Simulation summary

According to r2SCAN+U+rVV10, GaV3O9 (space group C2/c) has a magnetic moment per atom of 0.00 μB/atom.
According to DFT-r2SCAN, the (0 0 1) Mo3Si4 surface (space group I4/mmm) has a surface energy γ of 2.36 J m-2.
At the r2SCAN+rVV10 level, NaSrAs (space group P-62m) shows a shear modulus G of 30 GPa and a modulus of elasticity of 72 GPa.
According to DFT-r2SCAN, SrCd2As2 (space group P-3m1) has a mass density of 5.94 g cm⁻³, an energy above the convex hull of competing phases of -92 meV/atom and an energy of cohesion of 2.72 eV per atom.
At the DFT-r2SCAN level, zinc selenate (space group I-4) shows a K0 of 18 GPa.
Measurements on LiClO4·3H2O (P63mc) find a density of 1.89 g/cm³. At the r2SCAN+rVV10 level, LiClO4·3H2O (space group P63mc) shows a mass density of 2.05 g cm⁻³, an energy above the convex hull of competing phases of 9 meV/atom and an energy of cohesion of 3.40 eV per atom.
According to DFT-r2SCAN, Li2Mg3Cl8 (space group C2/m) has a shear modulus G of 13 GPa and a modulus of elasticity of 33 GPa.
According to DFT-r2SCAN, wurtzite-derived Mg2PN3 has a K0 of 162 GPa.
At the DFT-r2SCAN level, the (0001) hexagonal Mn3Ge surface (space group P63/mmc) shows a surface energy γ of 1.26 J m-2.
At the DFT-r2SCAN level, the (1 1 0) DyV2Ga4 surface (space group I4/mmm) shows a surface energy γ of 1.46 J m-2.
As measured, RbAg3Te2 (C2/m) has a volume of 28.47 Å³/atom (diffraction). According to DFT-r2SCAN, RbAg3Te2 (space group P-1) (treated as non-magnetic) has an average volume per atom of 29.0 Å³/atom.
At the DFT-r2SCAN level, MnGaSi (space group I4/mmm) shows a shear modulus G of 89 GPa and a modulus of elasticity of 223 GPa.
According to DFT-r2SCAN, La5Ir2 (space group C2/c) (remark: the magnetic order is undecided) has a largest local moment of 0.04 Bohr magnetons, a Js of 0.02 T, a magnitude of the spin polarization at the Fermi level of 6 % and an energy of the lowest non-ferromagnetic order relative to the ferromagnetic state of 3 meV per magnetic atom.
According to G0W0 from r2SCAN, CsSnSbTe3 (space group P21/m) (gap: G0W0, wavelength: 589, thickness: 500) has a theoretical G₀W₀ quasiparticle gap to which the spectrum is aligned of 1.33 eV.
According to DFT-r2SCAN, CrTe5 (space group P2/m) (remark: the magnetic order is undecided) has a magnetic moment per atom of 0.00 μB/atom.
Experiment gives NaMgF3 (Pnma) a bulk modulus of 81 GPa (orthorhombic perovskite, powder, XRD equation of state). At the DFT-r2SCAN level, neighborite (sodium magnesium trifluoride) shows a K0 of 78 GPa.
At the HSE06+D3 level, chalcopyrite ZnSiSb2 shows a heat of formation of 0.03 eV per atom.
At the a photovoltaic cell's simulation (drift-diffusion, with HSE06's gap and AMSET on r2SCAN's bands) level, Ag3SbTe3 (space group Pnma) (light: sun, lifetime: 1, gap: HSE06, bands: semilocal) shows a power conversion efficiency (PCE) under sunlight of 11.22 %, a Voc (solar illumination) of 0.56 V, a short-circuit responsivity under the solar spectrum of 277 mA/W and a solar cell fill factor in sunlight of 72 %.
According to r2SCAN+U, potassium ferrate(V) (space group Pnma) (remark: the magnetic order is undecided) has a largest local moment of 2.29 Bohr magnetons, a Js of 0.26 T and an energy of the lowest non-ferromagnetic order relative to the ferromagnetic state of 1 meV per magnetic atom.
According to DFT-r2SCAN, post-perovskite CaPtO3 has a mass density of 8.23 g cm⁻³, an energy above the convex hull of competing phases of -16 meV/atom and an energy of cohesion of 5.05 eV per atom.
At the DFT-r2SCAN level, strontium trisulfide (space group Aea2) shows a heat of formation of -1.20 eV per atom.
At the DFT-r2SCAN level, CuAuSn (space group I4/mmm) shows a shear modulus G of 34 GPa and a modulus of elasticity of 93 GPa.
According to DFT-r2SCAN, the (0 0 1) ScHfSi2 surface (space group Amm2) has a surface energy γ of 1.68 J m-2.
According to r2SCAN+rVV10, AgCuHgSnTe4 (space group I-4) has an average volume per atom of 31.4 Å³/atom.
At the DFT-r2SCAN level, MgBeSi2As4 (space group I-4) shows a mass density of 3.82 g cm⁻³, an energy above the convex hull of competing phases of 47 meV/atom and an energy of cohesion of 3.60 eV per atom.
At the DFT-r2SCAN level, the (10-11) hexagonal lithium zinc antimonide surface (space group P63mc) shows a surface energy γ of 0.57 J m-2.
At the AFQMC on cohesion (with the RPA's size correction) level, Ca2NI (space group R-3m) shows a cohesive energy from auxiliary-field quantum Monte Carlo of 3.811 eV per atom and a ratio of the correlation contribution to the total cohesive energy of 43 %.
Experimentally, RhGe (Pnma) has a density of 9.7 g/cm³ (experimental, not X-ray). According to DFT-r2SCAN, MnP-type rhodium monogermanide has a mass density of 9.65 g cm⁻³, an energy above the convex hull of competing phases of -58 meV/atom, an energy of cohesion of 5.22 eV per atom and a density of states at the Fermi energy of 0.46 per eV per atom.
At the a learned potential, quasi-harmonic to first order, on a structure that the potential relaxed and DFT didn't level, Mo2SbS2 (space group P21/m) shows an average linear thermal expansion coefficient at room temperature (machine-learning potential) of 6.9 ppm/°C, a mean αL (ML potential, 300–1000 K) of 7.3 ppm/°C, a Grüneisen γ (300 K, ML potential) of 0.99 and a thermal pressure coefficient αK_T at room temperature (MLIP) of 1.94 MPa/K.
At the r2SCAN+U level, Mg3FeO4 (space group C2/m) shows an average potential for lithium uptake down to 1.5 V of 1.71 V, a specific capacity for lithium down to 1.5 V of 174 mAh/g, a volume expansion on discharge to 1.5 V vs. Li metal of 15 % and a capacity fraction attributable to Fe if fully reduced of 100 %.
According to DFT-r2SCAN, GaTiTaO6 (space group P42nm) has a heat of formation of -2.88 eV per atom.
According to DFT-r2SCAN, quaternary Heusler VFeCoAl (space group F-43m) has a shear modulus G of 124 GPa and a modulus of elasticity of 304 GPa.